First-principles data

TiSi2-type TiGe2, (001) biaxial strain, ε = +0.5% by PET-MAD-S 1.6 (machine-learned potential) → cell volume per atom 16 Å^3/atom; vs experiment: unstrained TiGe2 (Fddd): volume 15.97 Å³/atom (diffraction)
orthorhombic NiSbAs [Pmn21] by PET-OMat-S (machine-learned potential) → lowest q = 0 optical phonon frequency ν_opt (minus sign if imaginary) 92.94 cm-1
cubic Cs2LiBiBr6 [Fm-3m] by PBE0 → calculated minimum direct band gap 4.798 eV
orthorhombic Rh2PtCu3 [Amm2] by optB88-vdW → cell volume per atom 13 Å^3/atom
cubic ordered Cs0.75K0.25Au [Pm-3m] by GGA-PBEsol → directional harmonic mean hole mass ⟨1/m_h*⟩⁻¹ 0.423 mₑ, G_H 4.31 GPa, VRH Young's modulus 11.39 GPa, second-order elastic constant C11 26.74 GPa, second-order elastic constant C12 2.54 GPa
rhombohedral BaGeTe2 [R-3m] by DFT-LDA → directional harmonic mean hole mass ⟨1/m_h*⟩⁻¹ 0.395 mₑ
monoclinic Ba3Pd3Zn3Ga2Si [Cm] by r2SCAN+SOC (remark: doubtful: it includes the strain energy of another functional's geometry) → ΔH_f -0.5 eV/atom
triclinic ordered Mg0.5Hg0.5InF5 [P-1] by GGA-PBEsol → cell volume per atom 15 Å^3/atom
tetragonal Ti3W2Al [P4/mmm] by GGA-PBEsol → K_0 164 GPa
tetragonal CoNi2Ga3 [P4/mmm] by HSE → cell volume per atom 12 Å^3/atom
Ti3SiC [Pm-3m] by DFT-LDA → DOS near E_F (about ±0.2 eV) 1.004 states/eV per atom
hexagonal YHfPt4Ge2 [P-6m2] by PET-OMat-S (machine-learned potential) (remark: without LO-TO splitting) → highest phonon wavenumber at q = 0 (without LO–TO splitting) 191 cm-1